{"formula": "grossular (Al2Ca3Si3O12)", "xc": "PBE0", "ΔE_f [eV atom⁻¹]": -3.16, "lab value": "formation enthalpy = -3.4427 eV/atom (grossular, 298 K)"}
{"formula": "Ho-211 (CuHo2BaO5)", "xc": "HSE06+D3", "ΔE_f [eV atom⁻¹]": -2.97}
{"formula": "tetragonal cerium(III) vanadate", "sg": "I41/amd, no. 141", "xc": "PBE0", "ΔE_f [eV atom⁻¹]": -3.19}
{"formula": "scacchite (MnCl2)", "sg": "R-3m", "xc": "GGA-PBEsol", "ΔE_f [eV atom⁻¹]": -1.04, "lab value": "formation enthalpy = -481 kJ/mol, or -1.66 eV/atom (trigonal, 298 K)"}
{"formula": "ZnSO4·7H2O", "sg": "P212121, no. 19", "xc": "revPBE+D3", "ΔE_f [eV atom⁻¹]": -1.08, "lab value": "formation enthalpy = -735.6 kcal/mol for ZnSO4(H2O)7 (goslarite, 298 K)"}
{"formula": "thulium nickel borocarbide", "sg": "I4/mmm, no. 139", "xc": "rev-vdW-DF2", "ΔE_f [eV atom⁻¹]": -0.56}
{"formula": "A-type dipraseodymium trioxide", "sg": "P-3m1, no. 164", "xc": "revPBE+D3", "ΔE_f [eV atom⁻¹]": -3.25, "lab value": "formation enthalpy = -1820 kJ/mol (A-type hexagonal, 298 K)"}
{"formula": "perovskite BaZrS3", "sg": "Pnma", "xc": "rVV10", "ΔE_f [eV atom⁻¹]": -1.96}
{"formula": "Sr2CaWO6", "sg": "P21/c", "xc": "r²SCAN", "ΔE_f [eV atom⁻¹]": -3.07}
{"formula": "α-ThC2", "sg": "C2/c", "xc": "OFR2", "ΔE_f [eV atom⁻¹]": -0.39, "lab value": "formation enthalpy = -117.2 kJ/mol (monoclinic, 298 K)"}
{"formula": "hexagonal P4O10", "sg": "R3c", "xc": "MACE-MPA-0 (a learned potential that was trained on PBE), at its own relaxed structure and not DFT's", "ΔE_f [eV atom⁻¹]": -1.89, "lab value": "formation enthalpy = -713.2 kcal/mol (hexagonal (H form), 298 K)"}
{"formula": "Cu2Mg Laves phase", "xc": "GGA-PBE", "ΔE_f [eV atom⁻¹]": -0.15, "lab value": "formation enthalpy = -33.9 kJ/mol (Cu2Mg type (C15), 298 K)"}
{"formula": "D023 zirconium trialuminide", "xc": "r2SCAN+rVV10", "ΔE_f [eV atom⁻¹]": -0.53, "lab value": "formation enthalpy = -206.4 kJ/mol (D023 tetragonal (tI16), 298 K, solution calorimetry in liquid Al)"}
{"formula": "Mo5Ge3", "sg": "P63/mcm, no. 193", "xc": "GGA-PBEsol", "ΔE_f [eV atom⁻¹]": -0.07}
{"formula": "delafossite copper(I) ferrite", "xc": "BEEF-vdW", "ΔE_f [eV atom⁻¹]": -0.96, "lab value": "formation enthalpy = -127.3 kcal/mol (single crystal, 298 K)"}
{"formula": "Fe2GeO4", "sg": "Fd-3m", "xc": "GGA-PBEsol", "ΔE_f [eV atom⁻¹]": -1.28}
{"formula": "zinc-blende mercury(II) selenide", "xc": "RPBE", "ΔE_f [eV atom⁻¹]": -0.06, "lab value": "formation enthalpy = -10.35 kcal/mol (298 K)"}
{"formula": "Rb2In2Te6O16", "sg": "P-1, no. 2", "xc": "r²SCAN", "ΔE_f [eV atom⁻¹]": -1.39}
{"formula": "vanadium oxymonochloride", "sg": "Pmmn, no. 59", "xc": "SCAN", "ΔE_f [eV atom⁻¹]": -2.27, "lab value": "formation enthalpy = -609 kJ/mol (orthorhombic)"}
{"formula": "pyrite-type platinum diarsenide", "xc": "r2SCAN, corrected for spin-orbit coupling", "ΔE_f [eV atom⁻¹]": -0.59, "lab value": "formation enthalpy = -176 kJ/mol (give or take 0.051, at 298 K, from decomposition pressures by torsion effusion)"}
{"formula": "cubic perovskite potassium metaniobate", "xc": "HSEsol", "ΔE_f [eV atom⁻¹]": -2.67, "lab value": "KNbO3 (orthorhombic perovskite, Amm2): formation enthalpy = -1336 kJ/mol (powder, 298 K, oxide melt solution calorimetry with thermochemical cycle)"}
{"formula": "neodymium hexaboride", "sg": "Pm-3m, no. 221", "xc": "r2SCANh", "ΔE_f [eV atom⁻¹]": -0.55, "lab value": "formation enthalpy = -327 kJ/mol, or -0.484 eV per atom (at 298 K)"}
{"formula": "Pd2Al", "sg": "Pnma", "xc": "optB86b-vdW", "ΔE_f [eV atom⁻¹]": -0.83}
{"formula": "AlB2-type manganese diboride", "case": "geometry optimized with r2SCAN", "xc": "RPA", "remark": "from α-Mn", "ΔE_f [eV atom⁻¹]": -0.31, "lab value": "formation enthalpy = -94.14 kJ/mol (298 K)"}
{"formula": "MnNa2Ge2Se6", "sg": "I4/mcm, no. 140", "xc": "r2SCAN+D3", "remark": "D3 may have made this false", "ΔE_f [eV atom⁻¹]": -0.76}
{"formula": "L12 Rh3Nb", "xc": "r2SCAN+D3", "ΔE_f [eV atom⁻¹]": -0.58}
{"formula": "chalcopyrite silver aluminum ditelluride", "xc": "r2SCAN+rVV10", "ΔE_f [eV atom⁻¹]": -0.40}
{"formula": "InBa3S4Cl", "sg": "I4/mcm, no. 140", "xc": "revPBE+D3", "ΔE_f [eV atom⁻¹]": -1.93}
{"formula": "orthorhombic platinum monosilicide", "sg": "Pnma, no. 62", "xc": "vdW-DF3-opt2", "ΔE_f [eV atom⁻¹]": -0.66, "lab value": "formation enthalpy = -120 kJ/mol (298.15 K)"}
{"formula": "rock-salt europium monotelluride", "xc": "optB86b-vdW", "ΔE_f [eV atom⁻¹]": -1.73, "lab value": "formation enthalpy = -389.9 kJ/mol"}
{"formula": "chalcopyrite cadmium tin diphosphide", "xc": "LDA", "ΔE_f [eV atom⁻¹]": -0.08, "lab value": "formation enthalpy = -89.8 kJ/mol, or -0.233 eV/atom"}
{"formula": "strontium iron arsenide", "sg": "I4/mmm, no. 139", "xc": "revPBE+D3", "ΔE_f [eV atom⁻¹]": -0.59}